With DFT-PBE, we obtain for HfZr2SnO8 (Pmm2) a ρ of 7.221 g/cm3, an average nearest-neighbor distance of 2.063 Å, a unit cell dimension a of 3.608 Å, a b of 3.616 Å, a c-axis lattice parameter of 10.71 Å and an avg. NN distance at the Sn site (4 neighbors) of 2.070 Å.

With PBE+D3(BJ), we obtain for TlVP2Br2 (P-6m2) a ρ of 5.732 g/cm3, an average nearest-neighbor distance of 2.666 Å, a unit cell dimension a of 3.698 Å, a c-axis lattice parameter of 11.67 Å and an avg. NN distance at the Tl site (6 neighbors) of 3.032 Å.

With DFT (LDA), we obtain for LiAlPCl (R3m) a ρ of 1.975 g/cm3, an average nearest-neighbor distance of 2.282 Å, a unit cell dimension a of 4.059 Å, a c-axis lattice parameter of 17.74 Å and an avg. NN distance at the Cl site (4 neighbors) of 2.560 Å.

Calculations on AlAsSe2Te2 (P-6m2) with PBE+D3(BJ) yield a ρ of 6.083 g/cm3, an average nearest-neighbor distance of 2.733 Å, a unit cell dimension a of 3.644 Å, a c-axis lattice parameter of 12.23 Å and an avg. NN distance at the Al site (6 neighbors) of 2.592 Å.

With DFT-PBEsol, we obtain for NiMn (R-3m) (remark: doubtful) a ρ of 9.108 g/cm3, an average nearest-neighbor distance of 2.429 Å, a unit cell dimension a of 2.429 Å, a c-axis lattice parameter of 12.16 Å and an avg. NN distance at the Mn site (12 neighbors) of 2.447 Å.

With DFT-PBE, we obtain for In3AlP3Bi (Amm2) a ρ of 5.783 g/cm3, an average nearest-neighbor distance of 2.642 Å, a unit cell dimension a of 4.152 Å, a b of 10.29 Å, a c-axis lattice parameter of 9.051 Å and an avg. NN distance at the Bi site (6 neighbors) of 3.118 Å.

With DFT-PBEsol, we obtain for PdAuPb4Sb4 (C222) a ρ of 10.20 g/cm3, an average nearest-neighbor distance of 2.847 Å, a unit cell dimension a of 6.601 Å, a b of 11.98 Å, a c-axis lattice parameter of 6.672 Å and an avg. NN distance at the Pb site (4 neighbors) of 3.032 Å.

In experiments on PbAl2O4 (Ama2), a = 8.458, b = 9.234, c = 5.07 Å (diffraction, on the paper's own axes). In experiments on PbAl2O4 (P21), the density is 5.64 g/cm³. With DFT-PBE, we obtain for PbAl2O4 (Ama2) a ρ of 5.225 g/cm3, an average nearest-neighbor distance of 1.849 Å, a unit cell dimension a of 8.585 Å, a b of 9.319 Å, a c-axis lattice parameter of 5.167 Å and an avg. NN distance at the Al site (4 neighbors) of 1.775 Å.

Calculations on AlIn3PSb3 (R3m) with DFT-PBEsol yield a ρ of 5.204 g/cm3, an average nearest-neighbor distance of 2.587 Å, a unit cell dimension a of 8.863 Å, a c-axis lattice parameter of 10.80 Å and an avg. NN distance at the P site (4 neighbors) of 2.563 Å.

As measured, Cu3Sn (phase not stated) has a density of 8.9 g/cm³ (298 K). Calculations on Cu3Sn (P-6m2) with DFT-PBEsol yield a ρ of 8.527 g/cm3, an average nearest-neighbor distance of 2.544 Å, a unit cell dimension a of 2.969 Å, a c-axis lattice parameter of 7.889 Å and an avg. NN distance at the Sn site (12 neighbors) of 2.865 Å.

With rev-vdW-DF2, we obtain for Sn3Zr3C4Ge2 (P3m1) a ρ of 5.837 g/cm3, an average nearest-neighbor distance of 2.267 Å, a unit cell dimension a of 3.676 Å, a c-axis lattice parameter of 20.02 Å and a d_avg (Zr site to first-shell neighbours) of 2.209 Å.

Calculations on Ti3Mo3Al2C4 (P-3m1) with DFT-PBEsol yield a ρ of 6.114 g/cm3, an average nearest-neighbor distance of 2.206 Å, a unit cell dimension a of 3.007 Å, a c-axis lattice parameter of 18.50 Å and a d_avg (Mo site to first-shell neighbours) of 2.137 Å.